In the lab, unstrained RuAl (Pm-3m) shows a volume of 13.39 Å³/atom (diffraction).
Task: estimate the GGA-PBEsol result for B2 RuAl (space group Pm-3m) (-2.4% uniaxial strain along [001]).
Answer: V/N 13.1 Å³/atom

Task: estimate the PET-OMat-S (machine-learned potential) result for tetragonal LaPdSi (space group I4$_{1}$md, #109).
Answer: V/N 22.5 Å³/atom

In experiments on BaZnTe2O7 (Ama2) at ambient pressure, the volume is 14.12 Å³/atom (296 K, diffraction).
Task: estimate the GGA-PBEsol result for BaZnTe2O7 (space group Ama2) (at 7.5 GPa).
Answer: V/N 13.0 Å³/atom

Q: What does vdW-DF3-opt2 give for tetragonal LaGa$_{2}$Al$_{2}$ (space group I4/mmm, #139)?
A: The V/N is 20.2 Å³/atom.

Task: estimate the r²SCAN result for chalcopyrite CdSnAs$_{2}$ (under biaxial strain of -0.5% in the (100) plane).
Answer: V/N 28.2 Å³/atom

Q: What does r²SCAN give for Mg2Co3Ga (space group R-3m)?
A: The V/N is 13.9 Å³/atom.

Q: What does GGA-PBEsol give for tetragonal CsNaCdSe$_{2}$ (space group I$\bar{4}$m2, #119)?
A: The V/N is 29.7 Å³/atom.

Q: What does GGA-PBEsol give for monoclinic Mg$_{4}$S$_{2}$SeTe (space group Pm, #6)?
A: The V/N is 25.8 Å³/atom.

Q: What does r²SCAN give for tetragonal Co$_{2}$HfGa (space group P4/mmm, #123) (under biaxial strain of +1.5% in the (001) plane)?
A: The V/N is 13.5 Å³/atom.

Q: What does GGA-PBEsol give for tetragonal WCo$_{3}$Al$_{2}$ (space group P4/mmm, #123)?
A: The V/N is 11.7 Å³/atom.

Task: estimate the r2SCAN+D3(BJ) result for rhombohedral YZnSbS (space group R$\bar{3}$m, #166).
Answer: V/N 24.1 Å³/atom

Task: estimate the vdW-DF-cx result for VNi5 (space group P-62m).
Answer: V/N 10.7 Å³/atom

Task: estimate the PET-OMat-S (machine-learned potential) result for tetragonal GaAl$_{2}$Sb$_{3}$ (space group I$\bar{4}$m2, #119).
Answer: V/N 30.2 Å³/atom

Task: estimate the GGA-PBEsol result for cubic Zr$_{3}$TiO$_{8}$ (space group P$\bar{4}$3m, #215).
Answer: V/N 10.8 Å³/atom

Q: What does PET-OMAD-S (machine-learned potential) give for tetragonal TiMo$_{2}$Ru$_{3}$ (space group P4/mmm, #123)?
A: The V/N is 14.3 Å³/atom.

Q: What does GGA-PBEsol give for cubic Sr$_{6}$ZrO$_{8}$ (space group Fm$\bar{3}$m, #225) (at 4 GPa)?
A: The V/N is 16.5 Å³/atom.